| compound | symmetry | system | theory | remark | result | experiment |
|---|---|---|---|---|---|---|
| Ru4Ir4Ni | I4/mmm | (001) surface, 3.8 Å film | r²SCAN | - | mean distance to the nearest neighbour 2.505 Å; distance between the film's outermost nuclei 1.796 Å; shortest distance between two atoms 2.500 Å | - |
| LiInF₃ | P1̄, #2 | (001) surface plane, 13.2 Å slab | EV93 | - | work function 4.89 eV | - |
| SrPt3P | C2/m | Ba substituting for Sr, 1 in 6 | HSE | doubtful: the cells may differ in a second way, such as a distortion that only some of them made, so their differences needn't come from the stated change | substitution energy 0.18 eV | - |
| Cs₄MgP₂ | R3̄m, #166 | - | PET-OMAD-S+D3(BJ) (machine-learned potential) | - | volume 41.0 Å³ per atom | - |
| Ba2CaIn2Sb4 | C2/m | (010) surface, 7.7 Å film | r²SCAN | doubtful | density of states within about 0.2 eV of the Fermi level 0.294 states/eV per atom | - |
| half-Heusler VRuSb | F-43m | (110) surface, 12.7 Å film | MACE-MPA-0+D3(BJ) (machine-learned potential) | - | surface energy 1.90 J/m² | - |
| Nb₃WMo₂ | - | slab model of the (010) surface, approximately 8 Å in thickness, {100}-oriented with respect to the parent tetragonal axes | optB88-vdW | - | work function 3.89 eV | - |
| hexagonal palladium monotelluride | - | - | r²SCAN+SOC | - | density of states within about 0.4 eV of the Fermi level 0.496 states/eV per atom | - |
| Sc₄Pd₂AgIn | R3̄m, #166 | (101̄0) surface plane, 6.8 Å slab | N12 | - | work function 3.18 eV | - |
| ordered In₀.₂₅Ga₀.₇₅N | Pmm2, #25 | Ga_In[0], cell size N_atoms = 32 | HSE | - | calculated widest gap near the Fermi level 2.151 eV; calculated gap between filled and empty levels 2.151 eV | In0.25Ga0.75N (alloy, P63mc): band gap 2.55 eV (film, 105 nm, 295 K, optical transmission) |
| LaCr2P2 | I4/mmm | (101) surface, 10.7 Å film | r²SCAN | doubtful | work function 4.17 eV | - |
| AuAgIn | I4mm | (110) surface, 11.2 Å film | HSE | doubtful: it includes the strain energy of another functional's geometry | surface energy 0.50 J/m² | - |
| Nb₁₀Sn₇ | P3̄1m, #162 | Cd_Sn (6-fold site), 1-in-14 replacement | r²SCAN | - | density of states within about 0.4 eV of the Fermi level 0.550 states/eV per atom | - |
| SrCd₂ | Imma, #74 | (110) surface plane, 8.5 Å slab | WC | - | work function 2.43 eV | - |
| V₄AuCuC₂ | P6̄m2, #187 | v_V[0] (site 1 of 2), 32-atom host supercell, chemical potentials taken from the elemental phases | HSE | doubtful: it includes the strain energy of another functional's geometry | formation energy 3.56 eV | - |
| Nb6Cr7 | R-3m | (10-11) surface, 12.5 Å film | GGA-PBEsol | - | surface energy 3.15 J/m² | - |